Simulation summary

* rutile SnO2 (space group P42/mnm), +2.4% uniaxial strain along [001]: mBEEF ΔE vs. the undeformed cell 6.884 meV/atom, σ_uniaxial (tensile > 0) 8.606 GPa
* Se (space group C2221): r2SCAN+D3(BJ) frequency of the highest optical mode at Γ in the computed cell 297.0 cm^-1
* BaInAs (space group P3m1): PBEsol Debye temperature Θ_D from the average sound velocity 191.6 K
* PdSn (space group P63/mmc): SOGGA softest optical mode frequency at q = 0 (negative if unstable) 115.7 cm^-1
* VMnIn2 (space group F-43m): PBEsol (remark: doubtful) atomic volume 17.2 Å³ per atom
* ZrTi2Ru3 (space group P4/mmm): r2SCAN+SOC atomic volume 15.4 Å³ per atom
* chalcopyrite AgInS2, -1.5% biaxial strain in the (001) plane: r2SCAN lattice parameter a 5.804 angstrom, c-axis lattice parameter 11.59 angstrom, crystal density 4.881 g/cm^3, ⟨d_NN⟩ 2.495 angstrom, minimum first-shell distance around S 2.477 angstrom, d_max from S to its first coordination shell 2.547 angstrom [experiment: unstrained AgInS2 (chalcopyrite, I-42d): a = 5.88, c = 11.2 Å, density 5 g/cm³ (low-temperature form)]
* Co2B (space group I4/mcm), at 8 GPa: HSE12s (remark: doubtful: it relaxed to a cell whose proportions differ from the given one's by over 8%) N(E) within ~0.2 eV of E_F 0.221 states/eV per atom, electron spin polarization in an energy window around E_F -23.35 %, largest on-site spin moment 1.997 μ_B [experiment: Co2B (tetragonal I4/mcm) at ambient pressure: ordered moment 0.76 μB (for Co, magnetization)]
* TiMo2Al2 (space group P4/mbm): SCAN atomic volume 15.4 Å³ per atom
* ordered W0.25Mo0.75S1.5Te0.5 (space group P3m1): rVV10 atomic volume 20.4 Å³ per atom
* HfPt2Au (space group P4/mmm): MACE-MPA-0 (machine-learned potential) (remark: without LO-TO splitting) maximum zone-center phonon frequency (no LO-TO splitting) 157 cm^-1
* β-BeO, +2% uniaxial strain along [110], other dimensions held: PBEsol softest optical mode frequency at q = 0 (negative if unstable) 186.2 cm^-1
* RhNiCu2 (space group Pmm2): r2SCAN+rVV10 N(E) within ~0.2 eV of E_F 0.794 states/eV per atom, average electron speed at the Fermi level 3.190 10⁵ m/s, electron spin polarization in an energy window around E_F -47.70 %, largest on-site spin moment 0.755 μ_B
* Bi4S3SeTe2 (space group R3m): PET-MAD-S 1.6+D3(BJ) (machine-learned potential) isotropic shear modulus μ (Hill approximation) 19.39 GPa, polycrystalline Young's modulus (Hill) 49.18 GPa, C11 77.04 GPa, C12 23.92 GPa, C13 22.42 GPa, C33 41.25 GPa
* InGaAlAs3 (space group P63mc): PBEsol (remark: doubtful: the gap is so narrow that the bands may be crossed or inverted) theoretical VBM–CBM gap 0.12 eV
* CsGeSe3 (space group P-1): PET-MAD-S 1.6+D3(BJ) (machine-learned potential) K_0 16 GPa